{"compound": "Ti3Ir2Si3", "space_group": "Cmcm", "method": "DFT-r2SCAN", "theoretical density [g/cm³]": 8.58, "formation energy ΔEcp relative to the most competing phases [meV atom⁻¹]": 80, "atomization energy per atom [eV atom⁻¹]": 6.21, "density of states at the Fermi level [per eV per atom]": 0.60}
{"compound": "CrTi3O8", "space_group": "P-4m2", "method": "r2SCAN+U", "theoretical density [g/cm³]": 3.98, "density of states at the Fermi level [per eV per atom]": 0.035}
{"compound": "SbAsO4", "space_group": "P2_1/m", "experiment": "volume 14.65 Å³/atom (diffraction)", "method": "DFT-r2SCAN", "cell volume per atom [Å^3/atom]": 15.3}
{"compound": "NaH2BCO5", "space_group": "P-1", "method": "r2SCAN+rVV10", "cell volume per atom [Å^3/atom]": 9.5}
{"compound": "RbLuHf2O6", "space_group": "P-3m1", "method": "DFT-HSE06", "calculated minimum direct band gap [eV]": 5.72}
{"compound": "Rb2PtBrCl3", "space_group": "Amm2", "method": "HSEsol", "calculated band-gap energy [eV]": 3.33}
{"compound": "Sb2O3", "space_group": "Pnma", "experiment": "Sb2O3 (phase not stated): formation enthalpy -708.8 kJ/mol (298 K)", "method": "DFT-PBE", "heat of formation [eV atom⁻¹]": -1.28}
{"compound": "K2CuVS4", "space_group": "Fddd", "method": "r2SCAN+rVV10", "energy change ΔE on losing sulfur as a solid [eV per S atom]": 1.23, "mass fraction released as S in the first step [%]": 9.4}
{"compound": "FePSe", "space_group": "P2_1/c", "experiment": "density 6.2 g/cm³ (arsenopyrite type, 298 K, X-ray density)", "method": "DFT-r2SCAN", "theoretical density [g/cm³]": 6.36, "formation energy ΔEcp relative to the most competing phases [meV atom⁻¹]": 105, "atomization energy per atom [eV atom⁻¹]": 3.79}
{"compound": "RbFeF4", "space_group": "R3m", "method": "DFT-r2SCAN", "heat of formation [eV atom⁻¹]": -2.78}
{"compound": "LiBa2AgAs2", "space_group": "P-6m2", "method": "r2SCAN+rVV10", "cell volume per atom [Å^3/atom]": 27.1}
{"compound": "LiClO4·3H2O", "space_group": "P6_3mc", "method": "r2SCAN+rVV10", "total magnetic moment per atom [μ_B/atom]": 0.00}
{"compound": "SrBe2N2", "space_group": "P-3m1", "method": "r2SCAN+rVV10", "K0 [GPa]": 145}
{"compound": "Ca2Cl3", "space_group": "P6_3mc", "method": "DFT-r2SCAN", "r2SCAN high-frequency relative permittivity": 4.41}
{"compound": "LiBO2", "space_group": "I-42d", "method": "diffusion Monte Carlo on cohesion (with LDA's fixed nodes, against r2SCAN)", "DMC correction to the cohesive energy [eV atom⁻¹]": 0.02}
{"compound": "RbZn4P3", "space_group": "P4/mmm", "method": "r2SCANh", "heat of formation [eV atom⁻¹]": -0.43}